r2SCAN run on YIn3S6 (space group R3) finished: volume = 23.1 Å³/atom
r2SCAN run on NbAu (space group Cmme) finished: volume = 17.6 Å³/atom
r2SCAN+U+rVV10 run on CrTiBr₆ (space group P3̄1c) finished: volume = 27.8 Å³/atom
r2SCAN run on Ag₃Cl₂F (space group I4/mmm) finished: volume = 19.3 Å³/atom
r2SCAN run on BaSi₂O₂N₂ (space group Pbcn) finished: volume = 13.3 Å³/atom [experimental value: volume 13.27 Å³/atom (diffraction)]
r2SCAN+rVV10 run on hexagonal copper monosulfide finished: volume = 16.6 Å³/atom [experimental value: volume 16.97 Å³/atom (diffraction)]
r2SCAN run on SrLaMgRuO₆ (space group Pc) finished: volume = 12.2 Å³/atom
r2SCAN run on calcium phosphide (space group P3̄m1) finished: volume = 26.5 Å³/atom
r2SCAN run on Li₂Cd₃O₄ (space group R3̄m) finished: volume = 11.4 Å³/atom
r2SCAN run on CdGa₂SiAs₄ (space group I4̄2m) finished: volume = 23.4 Å³/atom
r2SCAN run on Dy₆InS₄ (space group Cmcm) finished: volume = 23.3 Å³/atom
r2SCAN run on HfMo₂ (space group Fd3̄m) finished: volume = 17.9 Å³/atom [experimental value: volume 17.97 Å³/atom (diffraction)]
r2SCAN run on ThUC₂ (space group R3̄m) finished: volume = 16.9 Å³/atom
PBEsol run on Mg₂Ti₅C₃ (space group R3̄m) finished: volume = 14.1 Å³/atom
r2SCAN run on Y₃Pd₂Ga₉ (space group Immm) finished: volume = 18.0 Å³/atom
r2SCAN+rVV10 run on Hg₃Te₂Cl₂ (space group I2₁3) finished: volume = 28.8 Å³/atom [experimental value: volume 29.01 Å³/atom (diffraction)]
r2SCAN run on Mg₂Pt₃O₈ (space group R3̄m) finished: volume = 11.7 Å³/atom